Computed values

| formula | space group | system | method | remark | result | experiment |
|---|---|---|---|---|---|---|
| N₅Nb₂TaV₂ | P3m1 | - | PET-MAD-S 1.6 (machine-learned potential) | - | Voigt–Reuss–Hill shear modulus 228.8 GPa; VRH Young's modulus 539.3 GPa; C11 556.0 GPa; C12 131.0 GPa; C13 100.3 GPa; C33 756.4 GPa | - |
| (010) GeNiPtSi surface | Pmc2₁ | thickness t = 17.9 Å | DFT (PBEsol) | - | electron work function 4.8 eV | - |
| AgSn₂ | Fm3̄m | In incorporated on the Sn sublattice (In_Sn), 1/16 substitution | DFT (r2SCAN) | - | unit-cell edge length a 6.731 Å; average distance from the dopant site to its 4 nearest neighbors 2.908 Å; ΔV_atom/V_atom -0.376 % | - |
| HfVSi | P4/nmm | (100) surface, 7.2 Å film | DFT-LDA | - | average DOS within approximately ±0.2 eV of the Fermi level 0.936 states/eV per atom | - |
| (110) Ga₂N₅Sc₃ surface | I4/mmm | thickness t = 4.4 Å | DFT (PBEsol) | - | electron affinity (EA) 3.3 eV | - |
| Mg2CdZn2O5 | R3m | neutral O vacancy (site 2 of 5), 30-atom cell, from the pure elements | SevenNet-0 (machine-learned potential) | - | energy of formation 5.8 eV | - |
| AlGa₂In₂N₆Sc | Cm | - | PET-OMat-S (machine-learned potential) | - | formation energy -0.6 eV atom⁻¹ | - |
| WRuO4 | Cmmm | (100) surface, 13.6 Å film | DFT (r2SCAN) | - | surface energy σ 1.5 J m⁻² | - |
| kawazulite (Bi₂SeTe₂) | - | 2D sheet, number of layers: 2 | r2SCAN+D3(BJ) | - | mean distance to the closest neighbouring atom 3.051 Å; vertical distance between the top and bottom atoms 17.54 Å; mean interlayer spacing ⟨d⟩ 10.32 Å | - |
| ClLi₄P | R3̄m | - | DFT (PBEsol) | - | K_0 24 GPa | - |
| Ga₂IrLi | I4/mmm | neutral Ir-site vacancy (V_Ir), referenced to the elemental phases, 32 atoms per supercell, biaxial ε_∥ = +1.5% in (001) | PET-OMAD-S (machine-learned potential) | - | energy of formation 1.6 eV | - |
| Br₄CdHg | C2/m | 2D sheet, number of layers: 2 | r2SCAN+rVV10 | - | ionization potential (IP) 7.3 eV | - |
| CoFe₂ | R32 | - | DFT (r2SCAN) | - | average DOS within approximately ±0.4 eV of the Fermi level 1.462 states/eV per atom | - |
| matlockite-type barium hydride chloride | - | neutral interstitial H (Hᵢ), 24-atom host supercell | DFT (PBE) | - | total spin magnetic moment of the cell 1 μ_B; largest on-site spin moment 0.088 μ_B | - |
| C₄Cs₃KPt₂ | P3m1 | - | DFT (PBE) | - | K_0 34 GPa | - |
| (100) STe₈ surface | C2 | thickness t = 3.7 Å | HSE06@PBE | - | theoretical direct band gap 1.870 eV | - |
| (101) H₄Li₂Pd surface | I4/mmm | thickness t = 3.7 Å | DFT-LDA | - | ionization potential (IP) 5.6 eV | - |
| As₂Sb₂Ta₅ | C2/m | - | revPBE | - | average DOS within approximately ±0.4 eV of the Fermi level 0.363 states/eV per atom | - |
| spinel magnesium gallate | Fd3̄m | neutral Ga-site vacancy (V_Ga), 28-atom host supercell | DFT (PBE) | - | theoretical max. energy gap near E_F 2.526 eV; theoretical E_LUMO − E_HOMO 0.000 eV | - |
| (112̄0) MgO₂Zn surface | R3̄m | thickness t = 9.0 Å | DFT (PBE) | - | electron affinity (EA) 3.2 eV | - |
| GeSi2N4 | Pm | - | DFT (PBEsol) | doubtful | formation energy -0.8 eV atom⁻¹ | - |
| (110) GeMoSi surface | I4mm | thickness t = 9.2 Å | DFT (PBEsol) | - | mean distance to the closest neighbouring atom 2.552 Å; slab thickness d between the centres of the outermost atoms 7.084 Å; minimum nearest-neighbour distance 2.500 Å | - |
| GaAlN2 | P4/mmm | (110) surface, 8.3 Å film | DFT (PBEsol) | - | ionization potential (IP) 4.4 eV | - |
| (112̄0) N₂TaW surface | P3m1 | thickness t = 4.5 Å | DFT-LDA | - | surface energy σ 1.8 J m⁻² | - |
| C₂CaO₆Zn | R3̄ | - | DFT (PBEsol) | - | maximum zone-centre vibrational frequency of the computational cell 1413 cm^-1; energy relative to the composition-weighted average of CaCO₃ and ZnCO₃ in their R3̄c forms 0.967 meV per atom | - |
| (101) beta-tin surface | - | thickness t = 11.3 Å | DFT (PBE) | - | mean distance to the closest neighbouring atom 2.981 Å; slab thickness d between the centres of the outermost atoms 8.489 Å; minimum nearest-neighbour distance 2.972 Å | - |
| IrPd₂ | P3̄m1 | Co incorporated on the Ir sublattice (Co_Ir), 1/9 substitution | DFT (PBE) | - | substitutional energy 0.0 eV | - |
| rhombohedral antimony telluride | R3̄m | neutral Sb-site vacancy (V_Sb), 35-atom host supercell | rev-vdW-DF2 | doubtful | total spin magnetic moment of the cell 0.002 μ_B; largest on-site spin moment 0.000 μ_B | - |
| magnesium metasilicate | C2/m | - | SevenNet-l3i5 (machine-learned potential) | - | lowest q = 0 optical phonon frequency ν_opt (minus sign if imaginary) 142.1 cm^-1 | - |
| (010) lead telluride surface | P6₃/mmc | thickness t = 11.6 Å | hybrid DFT (HSE06) | - | ionization potential (IP) 5.0 eV | PbTe (Fm-3m): ionisation energy = 4.9 eV (photoemission threshold) |
| orthorhombic tridymite (silica) | C222₁ | - | non-SCC DFTB (tight binding) | - | atomic volume 14 A^3/atom | volume = 15.08 Å³/atom (diffraction) |
| AlGa₄Sb₅ | Cm | neutral Al-on-Ga antisite (Al_Ga) (site 2 of 2), 30-atom host supercell | DFT (r2SCAN) | - | mean radial shift ⟨Δr⟩ of the defect's first neighbours (negative if inward) 0.012 Å; maximum atomic displacement in the host lattice 0.014 Å | - |